HSE06 predicts that ordered TiCuAl5.5Ga0.5 (C2/m) (middle pair) has an electronic density of states near the Fermi level (within about 0.4 eV) of 0.248 states/eV per atom.

HSE06 predicts that ordered Cd0.5Zn0.5Se0.5Te0.5 (Cc) has a lattice parameter a of 8.703 Å, a b lattice parameter of 8.703 Å, a unit-cell edge length c of 7.441 Å, a ρ of 5.539 g/cm^3, an average nearest-neighbor distance of 2.576 Å and an angle between the a and c axes of the conventional cell of 125.1 deg.

MACE-MPA-0+D3(BJ) (machine-learned potential) gives a neutral native Mg interstitial in MgInBi (F-43m) (24-atom cell, from the pure elements) a defect formation energy of -0.31 eV.

r2SCAN gives a (0 0 1)-oriented CeNbO4 surface (I41/a) (11.2 Å film) a net magnetic moment μ of 0.17 μ_B/atom.

MS1 predicts that a substitutional W impurity at the Ta site in La2TaIr3Si4 (P-4m2) (1 in 4) (remark: doubtful: it includes the strain energy of another functional's geometry) has a substitution energy of 0.82 eV.

When PbTiO3 (P4mm) is measured, the bulk modulus is 81.56 GPa. PET-MAD-S 1.6+D3(BJ) (machine-learned potential) predicts that tetragonal PbTiO3 (P4mm) has a bulk elastic modulus of 82 GPa.

vdW-DF-C09 gives a substitutional Bi impurity at the Te site in MgY2Te4 (I41/amd) (1 in 16) (remark: doubtful: it includes the strain energy of another functional's geometry) a substitution energy of 2.34 eV.

In the lab, SrBi2O6 (P-31m) shows a volume of 15.77 Å³/atom (diffraction). SevenNet-l3i5 (machine-learned potential) gives SrBi2O6 (P-31m) a volume per atom of 16.7 Å3/atom.

optB88-vdW gives Ca4GeTe4Se (I4) (remark: doubtful: it includes the strain energy of another functional's geometry) a ΔEf of -1.53 eV per atom.

PBEsol predicts that ordered Mg0.2Cd0.8Te (R3m) has an electron band mass of 0.08 m0.

MACE-MPA-0 (machine-learned potential) gives a (1 1 0)-oriented Zr3Pd2In surface (P4/mmm) (6.6 Å film) a surface formation energy of 1.34 J m⁻².

BEEF-vdW gives BaCaCoN2 (C2/m) a net magnetic moment μ of 0.21 μ_B/atom.